First-principles data

FeTe₃ in P2₁/m by rev-vdW-DF2 => DOS near E_F (about ±0.2 eV) 0.705 states/eV per atom
In3PAs2 in P-3m1 by GFN1-xTB (tight binding) => V/N 19.5 Å³/atom
C₄H₈N₂O₂Se in P1̄ by rVV10 => V/N 9.6 Å³/atom
C₉H₆AuClN₃PS₃ in P1̄, pressure: 2 GPa by r²SCAN+D3(BJ) => reciprocal of the direction-averaged inverse hole effective mass 1.576 m_e
C₄H₄As₈ in P2₁/c, pressure: 6 GPa by PET-OMAD-S+D3(BJ) (machine-learned potential) => V/N 13.6 Å³/atom
Pb₄CdS₂Se₃ in R3̄m, at the lattice parameters of Pb₄MgS₂Se₃ by HSE => theoretical minimum direct energy gap 0.892 eV, reciprocal of the direction-averaged inverse hole effective mass 0.208 m_e, G_VRH 25.73 GPa, Young's modulus (Voigt–Reuss–Hill average) 67.68 GPa, C11 91.98 GPa, C12 44.67 GPa
Pb₅Bi₂O₂ in P4/mmm, at the lattice parameters of Ba₅Bi₂O₂ by HSE (remark: doubtful) => DOS near E_F (about ±0.2 eV) 0.104 states/eV per atom
Nb₄Mo₃Ru in Pmmm by GGA-PBEsol => V/N 16.0 Å³/atom
potassium uranate (K₂UO₄) in I4/mmm by GGA-PBEsol => V/N 17.5 Å³/atom [expt.: volume = 17.62 Å³/atom (diffraction)]
CoFe₅ in Amm2 by MEAM (force field) => V/N 11.7 Å³/atom
Sn₄H₈N₂S₂ in C2/c by r²SCAN+rVV10 => shortest H–neighbor distance in the first coordination shell 1.706 Å, distance from hydrogen to the furthest atom in its first coordination sphere 1.719 Å
Co₆BSnPb in P4/nmm by SevenNet-l3i5 (machine-learned potential) => V/N 12.4 Å³/atom